formula & symmetry & system & functional & result & lab value \\
\hline
CsCdInBr$_{2}$Cl$_{4}$ & #5 & - & r2SCAN meta-GGA & D$_{calc}$ 3.428 g/cm³; average nearest-neighbor distance 2.687 Å; lattice parameter a 6.903 Å; b-axis length 11.68 Å; cell length c 7.965 Å; cell angle beta (conventional cell) 93.41 deg & - \\
YNiSb & F-43m & - & DFT (PBEsol) & D$_{calc}$ 7.253 g/cm³; average nearest-neighbor distance 2.716 Å; lattice parameter a 6.272 Å; mean distance d$_{avg}$ of the 4 nearest atoms from the Y site 2.716 Å & a = 6.312 Å (diffraction) \\
Mn2CoGa & F-43m & +3.6% biaxial strain in the (001) plane & r2SCAN meta-GGA & D$_{calc}$ 7.613 g/cm³; average nearest-neighbor distance 2.571 Å; shortest Ga–neighbor distance in the first coordination shell 2.571 Å; maximum first-shell Ga–neighbour separation r$_{max}$ 2.571 Å; out-of-plane strain ε$_{⊥}$ for the (001) orientation -5.273 % & - \\
Hf$_{2}$Co$_{3}$Al & #166 & - & r2SCAN meta-GGA & D$_{calc}$ 11.19 g/cm³; average nearest-neighbor distance 2.529 Å; lattice parameter a 5.011 Å; cell length c 11.48 Å; mean distance d$_{avg}$ of the 16 nearest atoms from the Hf site 2.908 Å & - \\
MnNi$_{4}$Ga$_{3}$ & #166 & - & r2SCAN meta-GGA & D$_{calc}$ 8.644 g/cm³; average nearest-neighbor distance 2.469 Å; lattice parameter a 4.071 Å; cell length c 20.04 Å; mean first-shell distance at the Ni site 2.595 Å & - \\
BaLaMnO$_{4}$ & #107 & - & r2SCAN meta-GGA & D$_{calc}$ 6.526 g/cm³; average nearest-neighbor distance 2.168 Å; lattice parameter a 3.905 Å; cell length c 13.19 Å; mean distance d$_{avg}$ of the 5 nearest atoms from the Mn site 1.972 Å & - \\
VPdGa$_{2}$ & #123 & - & r2SCAN meta-GGA & D$_{calc}$ 8.714 g/cm³; average nearest-neighbor distance 2.683 Å; lattice parameter a 2.771 Å; cell length c 7.364 Å; mean distance d$_{avg}$ of the 12 nearest atoms from the Pd site 2.708 Å & - \\
ordered Mg$_{0.5}$Cd$_{0.5}$Se & #122 & - & HSE06 hybrid DFT & D$_{calc}$ 4.428 g/cm³; average nearest-neighbor distance 2.598 Å; lattice parameter a 6.041 Å; cell length c 12.11 Å; mean interatomic distance between cadmium and its 4 nearest neighbouring atoms 2.660 Å & - \\
La2IrNi & R3m & - & r2SCAN+D3(BJ) & D$_{calc}$ 8.056 g/cm³; average nearest-neighbor distance 2.729 Å; lattice parameter a 4.153 Å; cell length c 21.89 Å; mean distance d$_{avg}$ of the 6 nearest atoms from the La site 3.061 Å & - \\
ordered BaAs$_{0.5}$P$_{3.5}$ & #1 & - & DFT (PBEsol) & D$_{calc}$ 3.708 g/cm³; average nearest-neighbor distance 2.378 Å; lattice parameter a 4.909 Å; b-axis length 6.426 Å; cell length c 8.085 Å; mean distance d$_{avg}$ of the 6 nearest atoms from the Ba site 3.215 Å & - \\
NbV2S6 & R-3 & - & rVV10 & D$_{calc}$ 3.846 g/cm³; average nearest-neighbor distance 2.408 Å; lattice parameter a 5.757 Å; cell length c 17.47 Å; mean distance d$_{avg}$ of the 6 nearest atoms from the Nb site 2.471 Å & - \\
Mg$_{2}$AuAlTe$_{4}$ & #121 & - & r2SCAN meta-GGA & D$_{calc}$ 5.106 g/cm³; average nearest-neighbor distance 2.690 Å; lattice parameter a 6.370 Å; cell length c 12.55 Å; mean distance d$_{avg}$ of the 4 nearest atoms from the Au site 2.778 Å & - \\